Calculated properties

Q: What does r2SCAN meta-GGA give for BaPb3 (R-3m) (+2.25% uniaxial strain along [0001])?
A: The average volume per atom is 35 Å^3/atom.

Q: What does DD-RSH-CAM give for rubidium lithium lanthanum chloride (RbLi2LaCl6) (R-3, #148)?
A: The calculated bandgap is 9.0 eV.

Task: estimate the SOGGA result for FeSe2I (C2/m, #12) (remark: doubtful: it includes the strain energy of another functional's geometry).
Answer: ΔHf -0.2 eV per atom

Task: estimate the DFT (PBEsol) result for gallium nitride (GaN4) (C2/m, #12).
Answer: bulk elastic modulus 136 GPa

Task: estimate the r2SCAN meta-GGA result for As3Al2N3P2 (Cm, #8) (keeping the In3Al2N3P2 lattice) (remark: doubtful: the gap is so narrow that the bands may be crossed or inverted).
Answer: calculated minimum vertical band gap 0.087 eV

Q: What does HSE06 hybrid DFT give for LaCrCl2F4 (I4/mmm, #139) (+2% equibiaxial strain in (001), other strain components zero)?
A: The calculated bandgap is 4.1 eV.

Task: estimate the SCAN+rVV10 result for scandium silver hafnium selenide (ScAgHfSe4) (Imma, #74).
Answer: harmonic average of the effective mass of holes over crystal directions 0.300 m_e

Task: estimate the PBEsol+DMFT result for intermetallic Co6AlGa (P4/mmm, #123) (ε_biax = +0.75% in the (110) plane).
Answer: largest screened d-shell local moment in the paramagnetic phase 0.842 Bohr magnetons, maximum short-time (τ = 0) d-shell moment 1.603 Bohr magnetons and effective mass enhancement 2.028

Task: estimate the r2SCAN meta-GGA result for tantalum molybdenum arsenide (Ta2MoAs6) (C222, #21).
Answer: density ρ 9.624 g cm⁻³, mean nearest-neighbor separation 2.624 angstrom, lattice parameter a 4.793 angstrom, lattice parameter b 8.281 angstrom, cell parameter along the c axis 7.888 angstrom and mean distance d_avg of the 12 nearest atoms from the Ta site 2.946 angstrom

Task: estimate the PET-OMAD-S (machine-learned potential) result for TlSe-type InGaSe2 (under uniaxial strain of +2.4% in the [110] direction, other dimensions fixed).
Answer: E(ε) − E(0) 1.760 meV per atom and longitudinal stress in uniaxial tension (+) or compression (−) 0.912 GPa

Task: estimate the HSE06+D3 result for O1-nickel dioxide (P-3m1, #164).
Answer: lattice parameter a 2.761 angstrom, cell parameter along the c axis 4.589 angstrom, density ρ 4.971 g cm⁻³, mean nearest-neighbor separation 1.846 angstrom, shortest Ni–neighbor distance in the first coordination shell 1.846 angstrom and first-shell Ni bond distance (max.) 1.846 angstrom

Task: estimate the HSE06 hybrid DFT result for intermetallic Hf3Zr2TiCu6 (Cmm2, #35).
Answer: average volume per atom 17 Å^3/atom

Task: estimate the DFT (PBEsol) result for intermetallic Nb2Cu3 (P4/nmm, #129).
Answer: average volume per atom 14 Å^3/atom

Task: estimate the HSE06 hybrid DFT result for Sc2CdGeO5 (P3m1, #156) (keeping the Sc2ZnGeO5 lattice).
Answer: calculated bandgap 2.4 eV

Task: estimate the OFR2 result for CuAl2-type In2Cu (I4/mcm, #140).
Answer: density of electronic states g(E) within roughly 0.4 eV on either side of the Fermi level 0.373 states/eV per atom

Q: What does WC give for CrWN2 (Pmm2)?
A: The calculated bandgap is 0.0 eV.

Task: estimate the PET-OMAD-S (machine-learned potential) result for lithium calcium silver phosphide (Li2CaAg2P2) (R-3m, #166).
Answer: average volume per atom 17 Å^3/atom

Q: What does r2SCAN meta-GGA give for intermetallic Rh2Al3In3 (Pmc2_1, #26) (external pressure of 4 GPa)?
A: The lattice parameter a is 7.905 angstrom, the lattice parameter b is 5.115 angstrom, the cell parameter along the c axis is 6.996 angstrom, the density ρ is 7.410 g cm⁻³, the mean nearest-neighbor separation is 2.576 angstrom and the shortest In–neighbor distance in the first coordination shell is 2.681 angstrom.

Task: estimate the HSE06 hybrid DFT result for NiAs-type magnesium sulfide (P6_3/mmc, #194).
Answer: average volume per atom 18 Å^3/atom
Measurements on MgS (Fm-3m) find a volume of 17.61 Å³/atom (diffraction).

Task: estimate the DFT (PBEsol) result for tantalum tungsten nitride (Ta2WN3) (P-6, #174).
Answer: average volume per atom 11 Å^3/atom

Q: What does r2SCAN meta-GGA give for molybdenum mononitride (Pnma, #62)?
A: The average volume per atom is 10 Å^3/atom.
In the lab, MoN (P63mc) shows a volume of 10.01 Å³/atom (diffraction).

Q: What does HSE06 hybrid DFT give for MnCu3Te4 (P-43m)?
A: The density of electronic states g(E) within roughly 0.2 eV on either side of the Fermi level is 0.421 states/eV per atom, the degree of spin polarisation around EF is 21.73 % and the largest atomic spin magnetic moment is 4.014 Bohr magnetons.

Task: estimate the DFT (PBEsol) result for titanium cobalt phosphide (TiCoP) (F-43m, #216) (remark: without LO-TO splitting).
Answer: maximum zone-center phonon frequency (no LO-TO splitting) 341 cm⁻¹

Q: What does vdW-DF3-opt1 give for Ba3BiO (Pm-3m) (-1% biaxial strain in the (111) plane)?
A: The density of electronic states g(E) within roughly 0.2 eV on either side of the Fermi level is 0.516 states/eV per atom, the E(ε) − E(0) is 1.698 meV per atom and the ⟨σ∥⟩ (tension positive) is -0.822 GPa.

Task: estimate the MS-B86bl result for Ir4As4TeS3 (R3, #146).
Answer: E_onset (α = 10 μm⁻¹) 2.075 eV, reflectivity at 589 nm 45.68 %, refractive index n (λ = 589 nm) 5.115, optical constant k at λ = 589 nm 0.519, refractive index n (λ = 193 nm) 1.975 and optical constant k at λ = 193 nm 2.505

Q: What does PET-OMat-S (machine-learned potential) give for TiMn2Ga5 (I4/mmm)?
A: The average volume per atom is 15 Å^3/atom.

Task: estimate the BEEF-vdW result for chromium boride (Cr2B3) (Cmcm, #63) (under uniaxial strain of +1% in the [010] direction, other dimensions fixed).
Answer: density of electronic states g(E) within roughly 0.2 eV on either side of the Fermi level 0.664 states/eV per atom, E(ε) − E(0) 1.323 meV per atom and longitudinal stress in uniaxial tension (+) or compression (−) 5.840 GPa

Q: What does DFT (PBEsol) give for Mg8S3O2SeTe2 (Pmm2, #25)?
A: The reflectivity at 589 nm is 17.92 %, the refractive index n (λ = 589 nm) is 2.465, the refractive index n (λ = 193 nm) is 2.082 and the optical constant k at λ = 193 nm is 1.932.

Q: What does HSE06 hybrid DFT give for Zr2Hf2C3N (R-3m, #166)?
A: The calculated bandgap is 0.0 eV.

Task: estimate the v2-sregTM result for intermetallic AgNi (P4/mmm, #123).
Answer: density of electronic states g(E) within roughly 0.2 eV on either side of the Fermi level 1.078 states/eV per atom, mean carrier speed at the Fermi energy 3.181 10⁵ m/s, degree of spin polarisation around EF -63.50 % and largest atomic spin magnetic moment 0.357 Bohr magnetons

Task: estimate the r2SCAN meta-GGA result for K2UO4 (I4/mmm) (+3% biaxial strain in the (100) plane).
Answer: average volume per atom 19 Å^3/atom
When unstrained K2UO4 (I4/mmm) is measured, the volume is 17.62 Å³/atom (diffraction).

Q: What does r2SCAN meta-GGA give for AuPbSeF (P4/nmm)?
A: The electron band mass is 0.36 m_e.